First-principles data

Within DFT-PBEsol, Zr$_2$VRu$_3$Si$_3$ in Amm2 (-1.5% uniaxial deformation along [100]) (remark: doubtful) is found to have a largest single-site spin moment (m$_{max}$) of 0.530 μB. NbMoO$_5$ in Amm2 was studied in DFT-PBEsol (remark: doubtful), where its largest single-site spin moment (m$_{max}$) equals 0.492 μB. MnSe in I-4m2 (+1% biaxial strain in the (110) plane) was studied in DFT-HSE06, where its largest single-site spin moment (m$_{max}$) equals 4.331 μB. Ce$_2$YScO$_6$ in P3m1 (applied [0001]–[1$\bar{1}$00] shear of +1.5%) was studied in DFT-PBEsol, where its largest single-site spin moment (m$_{max}$) equals 0.888 μB, its strain energy E$_s$ equals 0.668 meV per atom and its τ$_{shear}$ equals 1.071 GPa. Within DFT-PBE, Ca2Co2Ga in C2/c is found to have a largest single-site spin moment (m$_{max}$) of 0.770 μB. NaPbMnF6 in P321 was studied in PBE+U, where its largest single-site spin moment (m$_{max}$) equals 3.850 μB. Within PBE+U, Cs$_3$RbFe$_2$O$_5$ in C2/c is found to have a largest single-site spin moment (m$_{max}$) of 4.110 μB. MnCd$_3$SeTe$_3$ in Amm2 (external pressure of 4 GPa) was studied in vdW-DF-cx, where its largest single-site spin moment (m$_{max}$) equals 4.348 μB. Within DFT-PBE, HfTi$_2$VO$_8$ in P2 (+2% [010] uniaxial strain, lateral dimensions fixed) is found to have a largest single-site spin moment (m$_{max}$) of 0.895 μB. Pb$_2$VO$_4$ in P4$_2$/mbc was studied in DFT-r2SCAN, where its largest single-site spin moment (m$_{max}$) equals 1.040 μB. CdCoTe$_2$ in P$\bar{4}$m2 was studied in mBJ, where its largest single-site spin moment (m$_{max}$) equals 2.402 μB. When CrSBr (Pmmn) is measured, the ordered moment is 3.09 μB (for Cr, at 1.8 K, by neutron diffraction, on a powder). Within PBE0, CrSBr in Pmmn (FM) is found to have a largest single-site spin moment (m$_{max}$) of 2.841 μB.